First-principles data

T-lanthanum copper oxide (I4/mmm, No. 139) was studied in r²SCAN, where its volume equals 13.5 Å³ per atom. Experiment gives La2CuO4 (Cmce) a volume of 13.58 Å³/atom (diffraction). Within GGA-PBEsol, ordered CdSe$_{0.75}$Te$_{0.25}$ (P3m1, No. 156) (+3% uniaxial strain parallel to [0001]) is found to have a volume of 29.9 Å³ per atom. Within SevenNet-l3i5 (machine-learned potential), θ-aluminium oxide (-1.5% isotropic strain within the (001) plane) is found to have a volume of 9.4 Å³ per atom. In the lab, unstrained Al2O3 (C2/m) shows a volume of 9.37 Å³/atom (diffraction). Within DFT-LDA, Al$_{5}$GaP$_{3}$Sb$_{3}$ (Cm, No. 8) (-2% uniaxial strain parallel to [010]) is found to have a volume of 23.9 Å³ per atom. V$_{2}$Ti$_{3}$CN$_{4}$ (R3m, No. 160) (under an applied pressure of 12 GPa) was studied in SevenNet-l3i5 (machine-learned potential), where its volume equals 9.0 Å³ per atom. Within GGA-PBEsol, zinc telluride (F-43m, No. 216) is found to have a volume of 28.0 Å³ per atom. Measurements on it find a volume of 28.08 Å³/atom (diffraction). ordered Hg$_{0.25}$Zn$_{0.75}$Te (P3m1, No. 156) was studied in GGA-PBE, where its volume equals 30.7 Å³ per atom. Ba2BiTaO6 (R-3) was studied in GGA-PBEsol, where its volume equals 15.7 Å³ per atom. Within PET-OMAD-S (machine-learned potential), Na4MgCd (I422) is found to have a volume of 30.7 Å³ per atom. Within GGA-PBEsol, wurtzite AlN (P63mc) (-2.4% uniaxial strain along [11-20]) is found to have a volume of 10.3 Å³ per atom. As measured, unstrained AlN (P63mc) has a volume of 10.43 Å³/atom (diffraction). Within PBE+D3(BJ), NaSbTe2 (R-3m) (+3.6% uniaxial strain along [0001]) is found to have a volume of 31.4 Å³ per atom. rock-salt TiC (Fm-3m) was studied in DFT-LDA, where its volume equals 9.7 Å³ per atom. In experiments on it, the volume is 10.13 Å³/atom (diffraction). Within SevenNet-0 (machine-learned potential), ordered In$_{0.5}$Al$_{1.5}$O$_{3}$ (R3, No. 146) is found to have a volume of 9.7 Å³ per atom. Within r²SCAN+rVV10, alpha-SnO (P4/nmm) (started as P4/nmm) is found to have a volume of 17.2 Å³ per atom. Measurements on it find a volume of 17.46 Å³/atom (diffraction). Within MACE-MPA-0 (machine-learned potential), Fe$_{3}$Pd (R-3m, No. 166) is found to have a volume of 13.2 Å³ per atom. When Fe3Pd (Pm-3m) is measured, the volume is 13.91 Å³/atom (diffraction). Cu$_{3}$Mg$_{2}$O$_{5}$ (I-4m2, No. 119) (under an applied pressure of 12 GPa) was studied in PET-OMat-S (machine-learned potential), where its volume equals 9.9 Å³ per atom. Within RPBE, Ti$_{2}$P (P-62m, No. 189) is found to have a volume of 15.2 Å³ per atom. wurtzite indium(III) nitride (P6$_{3}$mc, No. 186) (-2.25% isotropic strain within the (10-10) plane) was studied in PET-MAD-S 1.6+D3(BJ) (machine-learned potential), where its volume equals 15.0 Å³ per atom. When unstrained InN (P63mc) is measured, the volume is 15.39 Å³/atom (diffraction). Ga4N3As (P3m1) (-3% uniaxial strain along [1-100]) was studied in DFT-LDA, where its volume equals 13.2 Å³ per atom. rock-salt LuBi (Fm-3m) (+0.8% uniaxial strain along [111]) was studied in GGA-PBEsol, where its volume equals 28.9 Å³ per atom. Within CHGNet 0.3.0 (machine-learned potential), WZrO$_{4}$ (P2/c, No. 13) is found to have a volume of 14.4 Å³ per atom. Within GGA-PBE, Na2Si2O5 (P4/mmm) is found to have a volume of 9.9 Å³ per atom. Experimentally, Na2Si2O5 (P21/c) has a volume of 13.09 Å³/atom (diffraction). Within CHGNet 0.3.0 (machine-learned potential), tantalum(V) oxide (Cmmm, No. 65) is found to have a volume of 14.1 Å³ per atom. Experiment gives Ta2O5 (Pmmm) a volume of 12.73 Å³/atom (diffraction). In3AlSb2Bi2 (Cm) was studied in DFT-LDA, where its volume equals 33.6 Å³ per atom.